- BaNi₄O₈ (R3̄m): PBEsol density of states within about 0.4 eV of the Fermi level 0.661 states/eV per atom, spin polarisation near the Fermi level 54.29 %, largest spin moment on one atom 0.716 μB
- CoNi₂Se₄ (C2/m), (001) surface, 15.9 Å thin film: PBEsol surface energy 1.09 J/m2
- MgHgS₂ (Pmc2₁): r2SCAN hole mass (harmonic mean over directions) 0.567 m_e
- HfTe5 (Cm), sheet, 1 layer: N12-SX computed band gap 0.79 eV; vs measured: bulk HfTe5 (Cmcm): band gap 0.01 eV (single crystal, 4.2 K, magneto-infrared Landau level spectroscopy)
- Al4Zr2C5 (R-3m), Pt substituting for Al (site 2 of 2), 25% Pt: PBEsol density of states within about 0.4 eV of the Fermi level 0.167 states/eV per atom
- Zr₂NbSi₂ (P4/mbm), (100) surface, 10.3 Å thin film: PBEsol surface energy 2.73 J/m2
- Pd₂NiF₈ (C2/m), (100) surface, 4.5 Å thin film: PBEsol (remark: not the ground state; doubtful) surface energy 0.70 J/m2
- Ti₂Ru₃Sb₂ (R3m): N12 mean electron mass 0.71 m_e
- B-V₂O₅, Ir_V, 1-in-8 replacement: BLYP net spin moment of the cell 2 μB, largest spin moment on one atom 0.825 μB
- AgRhF5 (C2/c), neutral Rh vacancy, 28-atom cell: r2SCAN density of states within about 0.4 eV of the Fermi level 0.410 states/eV per atom, spin polarisation near the Fermi level -60.52 %, net spin moment of the cell 3 μB, largest spin moment on one atom 0.582 μB
- La₃Ti₄O₁₂ (Amm2), V_La⁰ (site 3 of 3), cell size N_atoms = 38: WC density of states within about 0.4 eV of the Fermi level 0.424 states/eV per atom
- Ag₂CuSbSe₄ (I4̄2m): PBEsol lowest optical phonon at the zone centre (negative if imaginary) 39.47 cm⁻¹